When RbGe2SiP3 [Pmc2_1] is calculated with HSEsol, the theoretical Eg (direct) is 2.17 eV, the bandgap calculated with spin–orbit coupling (SOC) is 2.17 eV, the D_calc is 3.27 g cm⁻³ and the decomposition energy ΔEd (compound minus competing phases) is 3 meV/atom. When FeAl10Mo9O30 [P1] is calculated with r2SCAN+U, the shear modulus of elasticity is 62 GPa and the modulus of elasticity in tension is 160 GPa. We ran hybrid DFT (HSE06) on SrBi4S7 [Cm] and found that its theoretical Eg (direct) is 1.81 eV and its bandgap calculated with spin–orbit coupling (SOC) is 1.03 eV. We ran r2SCAN+rVV10 on MgAl2SnSb4 [I-4] and found that its net magnetization is 0.00 μB per atom. When KLaNiWO6 [P21/m] is calculated with hybrid DFT (HSE06), the enthalpy of formation is -2.44 eV per atom. We ran DFT (r2SCAN) on Ag23Hg(CO4)(AsO4)7 [P1] and found that its D_calc is 6.81 g cm⁻³, its decomposition energy ΔEd (compound minus competing phases) is 30 meV/atom and its cohesive energy per atom is 3.62 eV per atom. When Sr2Cd2As2S [R-3m] is calculated with r2SCAN+rVV10, the cell volume per atom is 26.0 Å3/atom. We ran HSEsol on Ba15EuNi16O32 [Pm] and found that its cell volume per atom is 15.6 Å3/atom. We ran HSEsol on Mg3(SO4)2(SeO4) [I4_1/amd] and found that its cell volume per atom is 10.4 Å3/atom. When Cs15AgPd8I16Cl32 [Imm2] is calculated with HSEsol, the D_calc is 4.32 g cm⁻³ and the decomposition energy ΔEd (compound minus competing phases) is 14 meV/atom. When a (110) slab of LaNiGe2 [Cmcm] (nonmagnetic calculation) is calculated with DFT (r2SCAN), the WF is 2.95 eV. We ran DFT (r2SCAN) on Ba11As4Se5 [Cc] and found that its enthalpy of formation is -1.82 eV per atom. When hexagonal FeGe [P6/mmm] is calculated with DFT (r2SCAN), the compression modulus is 116 GPa. Experimentally, it has a bulk modulus of 135 GPa (hexagonal kagome parent cell, single crystal, high-pressure single-crystal XRD). We ran r2SCAN+rVV10 on ScZr3C3 [Cm] and found that its cell volume per atom is 14.9 Å3/atom. When K2Zn21Se22 [P-4m2] is calculated with r2SCAN+rVV10, the D_calc is 5.16 g cm⁻³, the decomposition energy ΔEd (compound minus competing phases) is 24 meV/atom and the cohesive energy per atom is 3.00 eV per atom. When a (10-10) slab of Zr30In5CBi18 [P-31m] is calculated with DFT (r2SCAN), the WF is 4.02 eV. We ran r2SCAN+U on Y2W3O12 [C2/c] and found that its compression modulus is 80 GPa. When ε-MoO3 is calculated with DFT (PBEsol), the net magnetization is 0.00 μB per atom. We ran DFT (PBEsol) on orthorhombic perovskite SrRuO3 and found that its shear modulus of elasticity is 80 GPa and its modulus of elasticity in tension is 202 GPa. In the lab, it shows a shear modulus of 60.1 GPa (sound velocities) and a Young's modulus of 161 GPa (sound velocities). We ran DFT (r2SCAN) on the (10-11) surface of MgWN2 [P63/mmc] and found that its E_surf is 3.07 J/m2. When Zr36Cd18N19 [Amm2] is calculated with DFT (r2SCAN), the shear modulus of elasticity is 79 GPa and the modulus of elasticity in tension is 198 GPa. When Nd7B8C8TeSeS3 [Aea2] is calculated with r2SCAN+rVV10, the cell volume per atom is 15.1 Å3/atom. When a (10-10) slab of niccolite (NiAs) (slab: large) is calculated with DFT (r2SCAN), the energy of fluorine adsorption with the regularized-restored SCAN (r²SCAN) functional is 0.19 eV. When Cd16Ge16N31H [P1] is calculated with r2SCANh, the bandgap calculated with spin–orbit coupling (SOC) is 1.34 eV, the D_calc is 6.74 g cm⁻³ and the decomposition energy ΔEd (compound minus competing phases) is 47 meV/atom.